Calculated properties

Task: estimate the PET-MAD-S 1.6 (machine-learned potential) result for L12 PdCu3 (space group Pm-3m) (-3% biaxial strain in the (001) plane).
Answer: volume 12.0 Å³/atom
Measurements on unstrained PdCu3 (Pm-3m) find a volume of 12.56 Å³/atom (diffraction).

Task: estimate the GFN1-xTB (tight binding) result for ZrGeSi4N8 (space group R3m) (remark: without LO-TO splitting).
Answer: top optical phonon 743 cm-1

Task: estimate the DFT-r2SCAN result for RuFe6 (space group C2/m).
Answer: net moment 2.31 μB/atom

Q: What does DFT-PBEsol give for ordered GaP0.25As0.75 (space group P-4m2)?
A: The density is 5.045 g/cm³, the mean distance to the nearest neighbour is 2.419 Å, the lattice constant a is 3.964 Å, the lattice constant c is 11.20 Å and the mean distance from the Ga site to its 4 nearest neighbours is 2.427 Å.

Task: estimate the DFT-PBEsol result for Zr2NiAuIn (space group Cmmm).
Answer: energy of formation -0.59 eV/atom

Q: What does DFT-PBE give for Hf2RuNi (space group P4/mmm)?
A: The density of states within about 0.4 eV of the Fermi level is 0.738 states/eV per atom.

Q: What does DFT-PBEsol give for TaNbO5 (space group Pm) (biaxial ε∥ = +2%, (001) plane)?
A: The energy relative to the unstrained cell is 15.19 meV/atom and the mean in-plane stress, positive in tension is 9.027 GPa.

Task: estimate the DFT-PBEsol result for Cd3Ga2O6 (space group R3m).
Answer: lattice constant a 3.322 Å, lattice constant c 45.39 Å, density 6.578 g/cm³ and mean distance to the nearest neighbour 2.063 Å

Task: estimate the GFN1-xTB (tight binding) result for ZrMo3S8 (space group Pmm2) (remark: doubtful: it relaxed to a cell whose proportions differ from the given one's by over 8%).
Answer: bulk modulus 52 GPa

Q: What does WC give for KScSn2O6 (space group Amm2) (on the lattice of KScTi2O6)?
A: The theoretical smallest direct gap is 3.723 eV.

Task: estimate the rigid-ion Morse (force field) result for Ba2TiSnO6 (space group Amm2) (+1% uniaxial strain along [001]) (remark: doubtful).
Answer: energy relative to the unstrained cell 0.971 meV/atom and uniaxial stress, positive in tension 2.292 GPa

Q: What does DFT-PBEsol give for ordered InP0.25Sb0.75 (space group Cm)?
A: The mean distance from the In site to its 4 nearest neighbours is 2.756 Å.

Q: What does DFT-r2SCAN give for LuInAl2As4 (space group P4/mmm) (on the lattice of ScInAl2As4)?
A: The density of states within about 0.2 eV of the Fermi level is 0.271 states/eV per atom.

Q: What does DFT-PBEsol give for ordered Mg0.5Cd0.5Te (space group P-4m2) (uniaxial [001] strain of +1.2%)?
A: The theoretical band gap is 1.40 eV.

Task: estimate the DFT-PBEsol result for ordered CdS0.25Se0.5Te0.25 (space group P3m1) (remark: doubtful).
Answer: shear modulus (Hill average) 11.37 GPa, Young's modulus (Hill average) 31.69 GPa, elastic constant C11 64.28 GPa, elastic constant C12 48.13 GPa, elastic constant C13 36.23 GPa and elastic constant C33 76.79 GPa

Q: What does DFT-PBE give for Ga2O3 (space group R-3c) (keeping the Al2O3 lattice)?
A: The theoretical band gap is 3.93 eV.
As measured, unstrained Ga2O3 (α, corundum, R-3c) has a band gap of 5.1 eV.

Q: What does PBE+D3(BJ) give for TaNbW2S4Se4 (space group P-6m2)?
A: The density of states within about 0.4 eV of the Fermi level is 0.401 states/eV per atom.

Q: What does PET-OMAD-S (machine-learned potential) give for VNb5N6 (space group P-6m2)?
A: The volume is 10.1 Å³/atom.

Q: What does DFT-PBE give for wurtzite GaAs?
A: The volume is 23.7 Å³/atom.
As measured, GaAs (F-43m) has a volume of 22.59 Å³/atom (diffraction).

Q: What does DFT-PBEsol give for FePt4Ni3 (space group P4mm)?
A: The lattice constant a is 3.764 Å, the lattice constant c is 7.343 Å, the density is 16.15 g/cm³ and the mean distance to the nearest neighbour is 2.569 Å.

Task: estimate the DFT-PBE result for CdHgAsCl (space group R3m).
Answer: volume 31.7 Å³/atom

Q: What does DFT-r2SCAN give for ordered HgS0.5Se0.5 (space group P3m1)?
A: The energy of formation is -0.26 eV/atom.

Q: What does DFT (LDA) give for In2AlP2As (space group Cm)?
A: The hole mass (harmonic mean over directions) is 0.177 m_e.

Q: What does MACE-MPA-0 (machine-learned potential) give for skutterudite LaFe4As12?
A: The energy of formation is -0.40 eV/atom.

Q: What does DFT-PBEsol give for ordered Sc0.5Al0.5N (space group P3m1) (keeping the InAlN2 lattice)?
A: The mean distance to the nearest neighbour is 1.974 Å and the mean distance from the Sc site to its 4 nearest neighbours is 2.088 Å.

Q: What does DFT-PBE give for CuInSe2 (space group R3m) (-2.25% (10-10) biaxial strain, out-of-plane dimension fixed)?
A: The density of states within about 0.2 eV of the Fermi level is 0.122 states/eV per atom, the energy relative to the unstrained cell is 9.806 meV/atom and the mean in-plane stress, positive in tension is -2.813 GPa.

Q: What does LAK give for HfSnTe4 (space group Imma)?
A: The density of states within about 0.4 eV of the Fermi level is 0.370 states/eV per atom.

Q: What does DFT (LDA) give for Sr2BiTaO6 (space group R-3)?
A: The hole mass (harmonic mean over directions) is 0.464 m_e.

Q: What does PET-MAD-S 1.6 (machine-learned potential) give for MoN (space group P63/mmc)?
A: The volume is 10.0 Å³/atom.
As measured, MoN (P63mc) has a volume of 10.01 Å³/atom (diffraction).

Q: What does DFT-PBE give for Hf5CP4 (space group R-3m)?
A: The density of states within about 0.2 eV of the Fermi level is 0.346 states/eV per atom.

Q: What does DFT-r2SCAN give for HfO2 (space group P42/nmc)?
A: The volume is 10.9 Å³/atom.
In the lab, HfO2 (P21/c) shows a volume of 11.53 Å³/atom (diffraction).

Q: What does Stillinger-Weber (force field) give for a sheet of MoSeTe (-0.75% uniaxial strain in its plane, at right angles to a shortest lattice vector) (remark: without LO-TO splitting)?
A: The top optical phonon is 379 cm-1.